With r2SCAN, we obtain for F₆Fr₃Yb in R3̄m a cell volume per atom of 26 A^3/atom.
With r2SCAN+rVV10, we obtain for Ba₂Bi₃Zn in Pmm2 a Drude plasma frequency of 2.85 eV, a Fermi velocity v_F (rms) of 4.63 ×10⁵ m/s, a λ × ρ_0 of 30.5 ×10⁻¹⁶ Ω m², a minimum plasma frequency of 1.95 eV, a largest principal value of ω_p of 3.67 eV and a resistivity scaling figure of merit ρλ for the best axis of 21.4 ×10⁻¹⁶ Ω m².
With r2SCAN, we obtain for Ag₂BBaS₄ in I4̄2m a Drude plasma frequency of 2.26 eV, a Fermi velocity v_F (rms) of 2.81 ×10⁵ m/s, a λ × ρ_0 of 30.3 ×10⁻¹⁶ Ω m², a minimum plasma frequency of 2.21 eV, a largest principal value of ω_p of 2.29 eV and a resistivity scaling figure of merit ρλ for the best axis of 29.6 ×10⁻¹⁶ Ω m².
Calculations on CoPtZr₂ in Amm2 with r2SCAN yield a G-modulus of 45.6 GPa, an E of 124 GPa, a Poisson's ratio ν of 0.36, a mass per unit volume of 10.1 g/cm³, a bulk modulus of 152 GPa and a universal anisotropic index of 1.1.
Calculations on AgBa₂Ga₃Ge₄ in P4̄m2 with r2SCAN yield an optical reflectivity R at 450 nm of 54 %, an optical reflectivity R at 550 nm of 53 %, an optical reflectivity R at 633 nm of 54 % and an optical reflectivity R at 650 nm of 54 %.
With r2SCAN+rVV10, we obtain for C18H16F4N2 in P-1 a conduction-band effective mass at 17° from [110] of 3.4 m_e and an electron effective mass at 20° from the c axis of 5.5 m_e.
With r2SCAN, we obtain for NbNi₂Sn in P6₃/mmc a cell volume per atom of 15 A^3/atom. As measured, NbNi2Sn (Fm-3m) has a volume of 14.58 Å³/atom (diffraction).
Calculations on Co₂PdTe₄ in Fd3̄m with HSE06 yield a bandgap calculated with spin–orbit coupling (SOC) of 0.00 eV.
Calculations on Cl₆InLiPa in P3̄1c with r2SCAN+rVV10 yield an EFG V_zz (Li) of -0.015 ×10²¹ V/m², a η of the EFG at Li of 0.00, an absolute value of the nuclear quadrupole coupling constant of lithium of 0.014 MHz, a highest pure quadrupole resonance frequency of lithium of 0.007 MHz, an EFG V_zz (In) of -0.89 ×10²¹ V/m² and a η of the EFG at In of 0.00.
With r2SCAN+rVV10, we obtain for AuRhTe₄ in P2/m a minimum Rh–Te interatomic distance of 2.66 angstrom and a minimum Au–Te interatomic distance of 2.71 angstrom.
With r2SCAN, we obtain for CuY₂Zn₅ in Cmcm a 4d-projected local density of states at the Fermi level per eV per yttrium atom of 1.04, a 3d-projected local density of states at the Fermi level per eV per copper atom of 0.097 and a 3d-projected local density of states at the Fermi level per eV per zinc atom of 0.010.
With r2SCAN, we obtain for CrKO₄Tl in Cmcm an electron DOS mass m_de of 1.2 m_e, an effective density of states for electrons at T = 300 K of 3.1e+19 cm⁻³, an energy difference between the first and second conduction bands of 0.26 eV, a hole effective mass of 2.9 m_e, a hole DOS effective mass of 4.3 m_e and an effective density of states in the valence band at 300 K of 2.3e+20 cm⁻³.
With r2SCAN, we obtain for Fe2MnGa in I4/mmm a 3d orbital population per Fe atom (occupied states) of 6.8, an occupied Fe 3d band center relative to the Fermi level of -2.68 eV, a 3d orbital population per Mn atom (occupied states) of 5.7, an occupied Mn 3d band center relative to the Fermi level of -2.93 eV, a 4s orbital population per Ga atom (occupied states) of 1.3 and an occupied Ga 4s band center relative to the Fermi level of -7.61 eV.
With r2SCAN+rVV10, we obtain for C₁₀H₉Cl₂NO₃ in P1̄ a calculated E_g of 2.3 eV.
With r2SCAN, we obtain for ordered In₁.₅Ga₄.₅Sn in Immm an average atomic basin volume of indium from Bader analysis of 24.7 Å^3, an average atomic basin volume of gallium from Bader analysis of 19.9 Å^3 and an average atomic basin volume of tin from Bader analysis of 25.6 Å^3.
With r2SCAN, we obtain for P₂Pd₇Sn₂Sr in C2/m a D(E_F) of 0.39 per eV per atom.
With r2SCAN, we obtain for Mn₅MoV₄ in P4/mmm an average atomic basin volume of vanadium from Bader analysis of 11.5 Å^3, an average atomic basin volume of molybdenum from Bader analysis of 16.4 Å^3 and an average atomic basin volume of manganese from Bader analysis of 14.2 Å^3.
Calculations on HfMnNi₆ in P6₃/mmc with r2SCAN yield a D(E_F) of 0.67 per eV per atom.
Calculations on Cl₅V in P1̄ with r2SCAN+rVV10 yield an effective hole mass 3° away from the [11̄0] direction of 2.9 m_e, an effective hole mass 4° away from the [110] direction of 3.4 m_e and a m* of holes at 3° from the normal to (001) of 14 m_e.
With r2SCAN, we obtain for AcCe₃La₄N₈ in R3̄m a magnetic moment per atom of 0.0 μB/atom.
Calculations on Cl₃FTl₂V in Immm with r2SCAN+U+rVV10 yield a ΔE_hull of 27 meV atom⁻¹, a mass per unit volume of 5.80 g/cm³ and a formation energy per atom including spin-orbit coupling of -1.580 eV per atom.
Calculations on HfMoAg in P4/nmm with r2SCAN yield a real part of the dielectric function at 633 nm of 12 and an absorptive part ε_2 of the complex permittivity for 633 nm light of 27.
With r2SCAN, we obtain for Ti4VFe5 in P4/mmm a magnetic moment at the V site of -1.53 μB.
Calculations on HfZr2Cu4Si4 in Immm with r2SCAN yield a total DOS at the Fermi energy calculated with SOC of 0.43 per eV per atom and a cohesive energy including spin-orbit coupling of 5.25 eV per atom.